We ran r2SCAN+rVV10 shifted to the HSE06 gap on Rb3SbSe4 [Pnma] and found that its refractive index n along [100] at λ = 589 nm is 2.40, its refractive index at 589 nm for light polarized along b is 2.37 and its real part of the refractive index for E ∥ c at 589 nm is 2.22.
When TlAgPb2Cl6 [R3] is calculated with r2SCAN+rVV10, the thallium 6s occupation number per atom is 2.0, the thallium 6s band centre (filled states only, valence band top at zero) is -3.21 eV, the thallium 6p occupation number per atom is 0.7, the silver 4d occupation number per atom is 9.9, the silver 4d band centre (filled states only, valence band top at zero) is -1.30 eV and the lead 6s occupation number per atom is 2.0.
When LiInGaI3 [P21/m] is calculated with r2SCAN+rVV10, the average partial charge on lithium by Bader partitioning is 0.89 e, the average partial charge on indium by Bader partitioning is 0.64 e, the average partial charge on gallium by Bader partitioning is 0.54 e and the average partial charge on iodine by Bader partitioning is -0.69 e.
We ran r²SCAN on In5Ag2Mg4 [P2/m] and found that its G-modulus is 23.0 GPa, its Young's modulus is 60.3 GPa, its Poisson ratio is 0.31, its mass per unit volume is 6.13 g/cm³, its bulk modulus (K) is 53.3 GPa and its universal anisotropy factor AU is 0.16.
When ErKS2 [R-3m] is calculated with r2SCAN+rVV10, the electron density-of-states effective mass is 1.4 m_0, the Nc at 300 K is 4e+19 cm^-3, the energy separation to the next conduction band is 2.67 eV, the hole eff. mass is 0.83 m_0, the hole density-of-states effective mass is 1.6 m_0 and the hole effective density of states (Nv) at 300 K is 5.3e+19 cm^-3.
We ran r2SCAN+rVV10 on SbF3 [Ama2] and found that its theoretical direct gap Eg^dir is 5.53 eV and its theoretical band gap with SOC is 5.01 eV. When SbF3 (Ama2) is measured, the optical gap is 4.3 eV (UV-vis-NIR absorption edge).
When Na2Cd(PO4)F [Pnma] is calculated with r²SCAN, the principal component of the electric field gradient at the sodium site is 0.63 ×10²¹ V/m², the sodium electric field gradient (EFG) asymmetry parameter is 0.57, the unsigned quadrupole coupling constant (QCC) of Na is 1.57 MHz, the Na NQR frequency ν_NQR (highest line) is 0.828 MHz, the principal component of the electric field gradient at the cadmium site is 3.21 ×10²¹ V/m² and the cadmium electric field gradient (EFG) asymmetry parameter is 0.86.
When AuIr2Mg2Sc5 [P4/mbm] is calculated with r²SCAN, the ρλ along the worst axis is 26.6 ×10⁻¹⁶ Ω m².
We ran r2SCAN+rVV10 on GaPoCl [Pnnm] and found that its average volume per atom is 30 Å^3/atom.
When MnSrBaTe3 [Cmcm] is calculated with r2SCAN+rVV10, the enthalpy of formation is -1.6 eV per atom.
When Ti4GaS8 [F-43m] is calculated with r²SCAN, the maximum spin moment within an atomic sphere is 0.47 μB and the energy by which the best altermagnetic configuration is favored over the best non-altermagnetic one is -41 meV per magnetic atom.
When ZrZn22 [Fd-3m] is calculated with r²SCAN, the mean Bader atomic volume of zirconium is 15.3 Å^3 and the mean Bader atomic volume of zinc is 14.6 Å^3.
When UBa2K3Te6 [C2/m] is calculated with r2SCAN+rVV10, the spacing between the uppermost valence band and the next one of like spin is 0.02 eV.
We ran r²SCAN on In2Ir2B [Immm] and found that its boron 2p occupation number per atom is 2.3 and its centre of gravity of the occupied B 2p states with respect to the Fermi energy is -5.29 eV.
We ran r²SCAN on GaZnFeMn [I-4m2] and found that its principal component of the electric field gradient at the zinc site is -5.04 ×10²¹ V/m², its zinc electric field gradient (EFG) asymmetry parameter is 0.00, its unsigned quadrupole coupling constant (QCC) of Zn is 14.9 MHz, its Zn NQR frequency ν_NQR (highest line) is 4.46 MHz, its principal component of the electric field gradient at the gallium site is -5.59 ×10²¹ V/m² and its gallium electric field gradient (EFG) asymmetry parameter is 0.00.
When CuLiK2Cl6 [P2_1/c] is calculated with HSE06, the theoretical direct gap Eg^dir is 1.50 eV and the theoretical band gap with SOC is 1.48 eV.
We ran r²SCAN on Co2Y3 [Pnnm] and found that its average partial charge on yttrium by Bader partitioning is 1.19 e and its average partial charge on cobalt by Bader partitioning is -1.79 e.
When MoTa6 [C2/m] is calculated with r²SCAN, the imaginary part of the dielectric constant due to interband transitions at 0.5 eV is 95, the imaginary part of the dielectric constant due to interband transitions at 0.75 eV is 47, the imaginary part of the dielectric constant due to interband transitions at 1 eV is 24, the imaginary part of the dielectric constant due to interband transitions at 1.25 eV is 16, the imaginary part of the dielectric constant due to interband transitions at 1.5 eV is 12 and the imaginary part of the dielectric constant due to interband transitions at 2 eV is 14.
We ran r²SCAN on Ir6RhV [P4/mmm] and found that its bulk modulus is 350 GPa.
We ran r2SCAN+rVV10 on CuTe2 [P-3m1] and found that its theoretical band gap with SOC is 0.00 eV. In the lab, CuTe2 (Pa-3) shows a band gap of 0 eV (a metal, no gap).
We ran r²SCAN on Sr2UO2N2 [I4/mmm] and found that its electron effective mass in the ab plane is 47 m_0.
We ran r2SCAN + SOC on Ga3Ir4V [I4/mmm] and found that its magnetocrystalline anisotropy coefficient is 0.20 MJ/m³ and its anisotropy energy E_ani is 0.14 meV per magnetic atom.
We ran r2SCAN+rVV10 on Ag2CsI2Br [P2_1/m] and found that its average partial charge on cesium by Bader partitioning is 0.84 e, its average partial charge on silver by Bader partitioning is 0.33 e, its average partial charge on iodine by Bader partitioning is -0.43 e and its average partial charge on bromine by Bader partitioning is -0.65 e.
When AgCeKSe3 [P2_1/m] is calculated with r2SCAN+rVV10, the shortest Ag–Se bond length is 2.63 Å, the shortest Ce–Se bond length is 2.80 Å and the shortest K–Se bond length is 3.34 Å.